Computed values

HSE06 run on Sr3Sb2Te2S4 in R-3m, no. 166 finished: calculated bandgap = 1.39 eV
DD-r2SCANH with spin-orbit coupling run on zirconium germanate in I4_1/a, no. 88 finished: calculated bandgap = 6.72 eV
HSE06 run on CaZnO2 in Pnma finished: calculated bandgap = 3.72 eV
HSE06 run on MnHg2Cs3Cl9 in P-3m1, no. 164 finished: calculated bandgap = 1.08 eV
HSE06 run on Cd3Mo(H2PO3)8·4H2O in P1, no. 1 finished: calculated bandgap = 2.97 eV
r2SCANh run on ZnTm8Pb15Sb8O48 in P1, no. 1 (remark: 4f levels left out) finished: calculated bandgap = 4.06 eV
HSE06 run on Ca27(SO)(O2)26 in I4mm finished: calculated bandgap = 4.24 eV
r2SCAN+rVV10 run on PtCd8Hg7Se8S8 in P1, no. 1, non-spin-polarized finished: calculated bandgap = 0.00 eV
r2SCAN+rVV10 run on SbPO2F6 in P-1 finished: calculated bandgap = 5.60 eV
HSE06 run on Nb2BaRb2O7 in C2/m, no. 12 finished: calculated bandgap = 3.14 eV
GW (G0W0 from HSE06) run on Sn2HgMgAs4 in I-4, no. 82, start: HSE06 finished: calculated bandgap = 0.56 eV
HSE06 run on Y3RbO5 in Pnma, no. 62 finished: calculated bandgap = 5.25 eV
r2SCAN+U run on Tb2CrSbO7 in Imma (remark: 4f levels left out) finished: calculated bandgap = 2.14 eV
r2SCAN run on MnLa16O16Se3S8 in Fmm2, no. 42 finished: calculated bandgap = 1.56 eV
HSE06 run on LiTl3O2 in C2/m finished: calculated bandgap = 1.31 eV
PBEsol run on ordered In0.5Ga0.5Te in I4/mcm, no. 140 finished: calculated bandgap = 0.00 eV
HSE06 run on Tl2CrO4 in Pnma finished: calculated bandgap = 3.11 eV
HSE06 run on Cd31MnSe32 in P-1 finished: calculated bandgap = 0.54 eV
HSE06 run on WSrBa2O6 in C2/m, no. 12 finished: calculated bandgap = 4.32 eV
r2SCAN run on Hf12Zr24C36N in P2/m, no spin finished: calculated bandgap = 0.00 eV
DD-RSH-CAM with spin-orbit coupling run on CdMg5S6 in C2/m, no. 12 finished: calculated bandgap = 3.68 eV
r2SCAN run on ScHf15N8 in Imm2 finished: calculated bandgap = 0.00 eV
r2SCAN+rVV10 run on AlInCu2S4 in I-4, no. 82 finished: calculated bandgap = 1.19 eV
HSE06 run on Cd2GeSe4 in I-4, no. 82 finished: calculated bandgap = 1.91 eV
HSE06 run on CdCu2GeTe2Se2 in C2, no. 5 finished: calculated bandgap = 0.79 eV
HSE06 run on ordered GeSe0.75S0.25 in Pmn2_1, no. 31 finished: calculated bandgap = 1.15 eV; vs experiment: GeSe0.75S0.25 (alloy, Pnma): band gap = 1.27 eV (nanostructure, diffuse reflectance)
HSE06 run on Al2CaP2 in P6_3/mmc, no. 194 finished: calculated bandgap = 0.87 eV
PBE0 run on OsAl7Y24O48 in Cm, no. 8 finished: calculated bandgap = 2.71 eV
r2SCAN run on Ga7FeCu8O16 in P1, no. 1 finished: calculated bandgap = 0.13 eV
HSE06 run on La2Ra2O5 in Cmce, no. 64 finished: calculated bandgap = 4.52 eV
HSE06 run on rock-salt magnesium telluride finished: calculated bandgap = 1.07 eV; vs experiment: MgTe (phase not stated): band gap = 3.5 eV (approximate)
HSE06 run on orthorhombic indium molybdate finished: calculated bandgap = 5.50 eV